Q: What does r²SCAN give for AlB2-type TaB2 (space group P6/mmm)?
A: The N(E) within ~0.2 eV of EF is 0.333 states/eV per atom and the Fermi velocity averaged over the Fermi surface is 8.977 10⁵ m/s.

Task: estimate the GGA-PBE result for Ge1 Ta1 (space group F-43m) (under an applied pressure of 4 GPa).
Answer: N(E) within ~0.2 eV of EF 0.767 states/eV per atom and Fermi velocity averaged over the Fermi surface 4.037 10⁵ m/s

Q: What does r²SCAN+rVV10 give for I2 Mo1 P2 W1 (space group P-6m2)?
A: The N(E) within ~0.2 eV of EF is 0.553 states/eV per atom.

Task: estimate the r²SCAN+D3(BJ) result for AuAlO2 (space group P4/mmm) (remark: doubtful: the average over energy may be far from the value at the Fermi level itself, and can even change the other way).
Answer: N(E) within ~0.2 eV of EF 0.397 states/eV per atom

Task: estimate the r²SCAN result for Mo1 P1 (space group P-6m2).
Answer: N(E) within ~0.2 eV of EF 0.380 states/eV per atom and Fermi velocity averaged over the Fermi surface 6.291 10⁵ m/s

Q: What does AM05 give for Cu3 Fe1 (space group Fm-3m)?
A: The N(E) within ~0.2 eV of EF is 0.559 states/eV per atom, the Fermi velocity averaged over the Fermi surface is 4.231 10⁵ m/s, the spin polarisation near the Fermi level is -45.50 % and the highest spin moment of any atom is 2.712 μ_B.

Task: estimate the optB86b-vdW result for B1 VC.
Answer: N(E) within ~0.2 eV of EF 0.566 states/eV per atom and Fermi velocity averaged over the Fermi surface 4.646 10⁵ m/s

Q: What does r²SCAN give for L10 CoPt (under an applied pressure of 6 GPa)?
A: The N(E) within ~0.2 eV of EF is 0.724 states/eV per atom, the Fermi velocity averaged over the Fermi surface is 4.680 10⁵ m/s, the spin polarisation near the Fermi level is -59.05 % and the highest spin moment of any atom is 2.126 μ_B.
When CoPt (P4/mmm) is measured, the ordered moment is 1.7 μB (for Co, on a powder).